Calculated properties

- As2Se3 in C2/m, +3% uniaxial strain along [100]: HSE06+D3(BJ) volume 22.8 A^3/atom; vs observed: unstrained As2Se3 (C2/m): volume = 23.13 Å³/atom (diffraction)
- monoclinic P2S in #11: PET-MAD-S 1.6+D3(BJ) (machine-learned potential) volume 19.3 A^3/atom